| compound | space group | method | remark | result | expt. |
|---|---|---|---|---|---|
| ZrCuSi | P4/nmm | GGA-PBEsol | - | phonon-limited resistivity along the most conductive direction at 300 K 11.32 micro-ohm cm; maximum-to-minimum directional resistivity ratio 1.22; Ziman resistivity ρe-ph at T = 77 K 1.38 micro-ohm cm; temperature coefficient of the phonon-limited resistivity at 300 K 0.39 % per K; electron momentum relaxation time at 300 K (Drude model) 19.2 fs; ħω_p (PBEsol) 4.60 eV | - |
| RbLa2CuTeS3 | No. 63 | r²SCAN | - | net magnetic moment μ 0.0 μB/atom | - |
| NaMn2SbS | P4mm | r²SCAN | or more | largest principal effective mass of holes 50 m₀ | - |
| Hf3GeO8 | P1 | r²SCAN | - | calculated minimum direct band gap 4.86 eV | - |
| KSbS2 | No. 15 | r²SCAN | without LO-TO splitting | highest optical phonon frequency at Γ 335 1/cm | - |
| NaBeBN2 | Ima2 | HSE | - | calculated energy band gap 4.2 eV | - |
| BiRhS | No. 29 | r²SCAN | - | net magnetic moment μ 0.0 μB/atom | - |
| lanthanum magnesium titanate (La2MgTiO6) | No. 14 | r²SCAN | - | net magnetic moment μ 0.0 μB/atom | - |
| Ra2CuHg | No. 160 | r²SCAN | - | volume per atom 43 A^3/atom | - |
| SrTa2V2O11 | Cm | r2SCAN, an upper bound | - | stabilisation energy of the polar phase relative to the non-polar reference 6.1 meV per atom; polarization switching barrier 6.1 meV per atom | - |
| LuBi2O4I | No. 123 | r2SCAN+rVV10 | - | net magnetic moment μ 0.0 μB/atom | - |
| RuPtBe2 | No. 225 | GGA-PBEsol | - | calculated energy band gap 0.0 eV | - |
| Li4CdO3 | No. 119 | r2SCAN+rVV10 | - | volumetric mass density 3.95 g/cm3; formation energy ΔEcp relative to the most competing phases 33 meV per atom; atomization energy per atom 3.84 eV/atom | - |
| TiGeTe4 | No. 36 | r2SCAN+D4 | - | formation energy from the elements -0.4 eV/atom | - |
| CsSrBi | No. 129 | HSE | - | calculated minimum direct band gap 1.46 eV | - |
| Th2Cu | No. 140 | r2SCAN+rVV10 | - | net magnetic moment μ 0.0 μB/atom | - |
| CaGe | No. 63 | r2SCAN, from the Fermi surface | - | average unscreened plasma frequency 2.98 eV | - |
| Tc5ZnGa3Si6 | P1 | r²SCAN | - | total (electronic + ionic) dielectric constant 52 | - |
| CsBi2CuS4 | No. 36 | r2SCAN+rVV10 | - | frequency of the lowest-lying optic mode at the zone centre 23 1/cm; highest Γ-point phonon frequency including LO–TO splitting 308 1/cm; lowest polar transverse optical phonon frequency ωTO 26 1/cm | - |
| SrMgAl2 | No. 63 | r2SCAN, from the optical spectrum | - | free-carrier plasma energy 4.04 eV | - |
| Sr3Tl5 | Cmcm | r²SCAN | - | net magnetic moment μ 0.0 μB/atom | - |
| potassium monoxide (K2O) | No. 189 | HSE06+D3 | - | volume per atom 18 A^3/atom | K2O (Fm-3m): volume 22.22 Å³/atom (diffraction) |
| Y3Si2C2 | Cmmm | r2SCAN+rVV10 | - | average 700–1350 nm optical absorption per particle volume for a small spherical nanoparticle in water 6.8 μm² per μm³; average 400–700 nm optical absorption per particle volume for a small spherical nanoparticle in water 17.2 μm² per μm³ | - |
| KY2InTe4 | No. 166 | r2SCAN+rVV10 | - | volume per atom 34 A^3/atom | - |
| PdBi2 | No. 205 | r²SCAN | - | volumetric mass density 11.21 g/cm3; formation energy ΔEcp relative to the most competing phases 28 meV per atom; atomization energy per atom 3.07 eV/atom; N(EF) 0.37 per eV per atom | PdBi2 (froodite, C2/m): density 11.5 g/cm³ (synthetic, measured) |
| PbGeBr2Cl2 | No. 1 | r2SCAN+rVV10 | - | lowest optical phonon frequency 33 1/cm; highest Γ-point phonon frequency including LO–TO splitting 272 1/cm; total hyperbolic bandwidth 165 1/cm; lowest polar transverse optical phonon frequency ωTO 43 1/cm | - |
| Ni3MnO4 | No. 166 | PBEsol, harmonic | - | lowest zone-centre optic phonon wavenumber calculated with PBEsol (negative when imaginary) 111 1/cm; highest zone-centre vibrational frequency in PBEsol neglecting LO–TO splitting 429 1/cm; PBEsol frequency of the softest cell-doubling mode (negative values denote imaginary modes) 56 1/cm; most negative phonon frequency (PBEsol, 0 if no imaginary modes) 0 1/cm; highest phonon frequency calculated with PBEsol 434 1/cm; ⟨ωph⟩ from PBEsol 266 1/cm | - |
| PdTe4Se3 | No. 166 | r2SCAN+rVV10 | - | solar absorptivity of a planar surface 14 %; quasi-static Q_LSPR (−ε1/ε2) at 633 nm 1.89; reflectance (633 nm) 86 %; light transmittance τv of a layer of thickness 10 nm under daylight illumination 19 %; difference in reflectivity between polarization directions at a wavelength of 633 nm 2 points; ⟨ε2^inter⟩ (λ = 800–2500 nm) 76.9 | - |
| RhPS | No. 31 | r²SCAN | - | volume per atom 16 A^3/atom | - |
| Na2PdBr4 | No. 12 | the Bethe-Salpeter equation (on r2SCAN's bands) | - | lowest singlet exciton binding energy from the Bethe–Salpeter equation 1.666 eV; splitting between the lowest singlet and the lowest bright exciton 1314 meV; total oscillator strength f_tot of the first bright exciton 0.26 per nm³; oscillator strength f of the lowest-energy bright exciton, maximized over light polarization 0.8 per nm³; energy of the lowest singlet exciton relative to the lowest triplet 569.9 meV | - |
| CsSrAsO4 | No. 63 | r²SCAN | - | volumetric mass density 4.71 g/cm3; formation energy ΔEcp relative to the most competing phases 69 meV per atom; atomization energy per atom 4.59 eV/atom | - |
| NaSiO | No. 164 | HSE | - | calculated energy band gap 0.1 eV | - |